{"formula": "RbBiS2", "sg": "R-3m, #166", "xc": "WC", "remark": "doubtful: it includes the strain energy of another functional's geometry", "ΔE_f [eV per atom]": -0.82}
{"formula": "Ni2In-type strontium hydride", "xc": "r2SCAN meta-GGA", "ΔE_f [eV per atom]": -0.62, "expt.": "SrH2 (Pnma): formation enthalpy = -180 kJ/mol (at 298 K)"}
{"formula": "Ag2CuS2", "sg": "P2_1/c, #14", "xc": "PET-OMAD-S (machine-learned potential)", "ΔE_f [eV per atom]": -0.08}
{"formula": "NaBiHf2O6", "sg": "C2/m, #12", "xc": "DFT (PBEsol)", "ΔE_f [eV per atom]": -2.54}
{"formula": "Pb2MgSbAs", "sg": "Cmc21", "xc": "mBEEF", "remark": "doubtful: it includes the strain energy of another functional's geometry", "ΔE_f [eV per atom]": -0.17}
{"formula": "In4Ga3P5Sb2", "sg": "R3m, #160", "xc": "PET-OMat-S (machine-learned potential)", "ΔE_f [eV per atom]": 0.01}
{"formula": "Hf6MnAsP", "sg": "P-6", "case": "spins ferromagnetic", "xc": "DFT-LDA", "remark": "doubtful: it includes the strain energy of another functional's geometry", "ΔE_f [eV per atom]": -0.70}
{"formula": "CaSiN2 (calcium silicon nitride)", "sg": "I-42d, #122", "xc": "PBEsol+D3(BJ)", "ΔE_f [eV per atom]": -1.69}